compound  space group  system  theory  remark  result  experimental value
TlLaSe₂  R3̄m  -  r²SCAN  -  K0 38 GPa  -
Pb₂GeSSe₂  Imm2  -  r²SCAN  without LO-TO splitting  highest Γ-point phonon frequency 195 cm-1  -
Cu₃NbTi₂  P6̄m2  -  r²SCAN  -  E_form 0.2 eV/atom  -
Ag2ZnSiO4  I-4  -  r²SCAN  -  E_form -1.6 eV/atom  -
AlGa₂Tl₂N₅  R3m  -  r2SCAN+SOC  -  V/N 13 A^3/atom  -
GaAlP2  Pmm2  -  PBEsol  without LO-TO splitting  highest Γ-point phonon frequency 448 cm-1  -
GaAl6N3As4  C2/m  -  PET-OMat-S (machine-learned potential)  -  lowest optical-branch frequency at the BZ center (negative for an imaginary mode) 47.61 cm-1  -
magnesium telluride (MgTe)  F4̄3m  -2.4% uniaxial strain along [001]  PBEsol  -  computed VBM–CBM gap 2.3 eV  unstrained MgTe (F-43m): band gap 3.67 eV (2 K)
Al₂Pt₄TiY  P6̄m2  -  PET-OMat-S (machine-learned potential)  -  E_form -1.1 eV/atom  -
GaRh₂Si₂  C2/m  -  HSE06  -  computed VBM–CBM gap 0.0 eV  -
SrAuAs  P63/mmc  -  PBEsol  -  second-order elastic constant C44 29.19 GPa; Poisson's ratio νH in the Hill approximation 0.258; aggregate compressional wave velocity VP 3.715 km/s; transverse sound velocity vt of the polycrystalline aggregate 2.121 km/s; Debye temperature (elastic) 242.9 K  -
Mg2STe  I-42d  -  r²SCAN  -  static εr 7  -